Computed values

PtAuGa2 (space group P-3m1, trigonal), silicon at the gallium position (Si_Ga), 8.33% Si substitution | r2SCAN | length of lattice vector a 3.877 Å | unit-cell edge length c 5.423 Å | mean dopant-site bond length (CN = 6) 2.499 Å | relative change in mean atomic volume -1.340 %
hcp nickel (space group P6_3/mmc, hexagonal) | r2SCAN | length of lattice vector a 2.441 Å | unit-cell edge length c 4.079 Å [experiment: a = 2.5, c = 4.09 Å (α, hcp)]
La2Cu4AlSn3 (space group C222, orthorhombic), gallium at the tin position (Ga_Sn) (4-fold site), substituted fraction x = 1/9 | r2SCAN | length of lattice vector a 6.207 Å | b 6.204 Å | unit-cell edge length c 10.60 Å | mean dopant-site bond length (CN = 4) 2.475 Å | relative change in mean atomic volume -1.180 %
TiRu4Ge3 (space group I4/mmm, tetragonal), scandium at the titanium position (Sc_Ti), substituted fraction x = 1/4 | r2SCAN | length of lattice vector a 4.271 Å | unit-cell edge length c 12.07 Å | mean dopant-site bond length (CN = 8) 2.677 Å | relative change in mean atomic volume 0.558 %
triclinic niobium trisulphide, chromium at the niobium position (Cr_Nb) (site 1 of 2), substituted fraction x = 1/8 | r2SCAN+rVV10 | length of lattice vector a 5.035 Å | b 6.773 Å | unit-cell edge length c 9.127 Å | mean dopant-site bond length (CN = 8) 2.589 Å | relative change in mean atomic volume 0.413 %
Rh2NiSn (space group Fm-3m), Pt substituting for Ni, 1 in 8 | r2SCAN | length of lattice vector a 6.170 Å | mean dopant-site bond length (CN = 8) 2.744 Å | relative change in mean atomic volume 1.466 %
In2Ga5PAs6 (space group Cm), Si substituting for As (site 1 of 6), 1 in 18 | r2SCAN | length of lattice vector a 7.028 Å | b 4.057 Å | unit-cell edge length c 23.57 Å | mean dopant-site bond length (CN = 4) 2.402 Å | relative change in mean atomic volume -0.311 %
ordered HgS0.5Te0.5 (space group P-4m2, tetragonal), chlorine at the tellurium position (Cl_Te), substituted fraction x = 1/8 | r2SCAN | length of lattice vector a 4.415 Å | unit-cell edge length c 6.297 Å | mean dopant-site bond length (CN = 4) 2.950 Å | relative change in mean atomic volume -0.030 %
Ba3NbFe2O9 (space group P-3m1, trigonal) | r2SCAN | length of lattice vector a 5.678 Å | unit-cell edge length c 6.973 Å
In2GaAsSb2 (space group I-4m2, tetragonal), lead at the indium position (Pb_In), substituted fraction x = 1/10 | r2SCAN | length of lattice vector a 4.446 Å | unit-cell edge length c 18.99 Å | mean dopant-site bond length (CN = 4) 2.861 Å | relative change in mean atomic volume 1.368 %
Zr3NbSe8 (space group R-3m, rhombohedral) | r2SCAN+D3(BJ) | length of lattice vector a 7.412 Å | unit-cell edge length c 18.99 Å | calculated density 5.503 g/cm^3 | mean nearest-neighbour distance 2.643 Å | average layer spacing d_avg 6.331 Å
Rb2PdHg2Cl8 (space group C2/m) | HSE06 | length of lattice vector a 11.66 Å | b 7.055 Å | unit-cell edge length c 10.26 Å [experiment: a = 11.462 Å (on the paper's own axes)]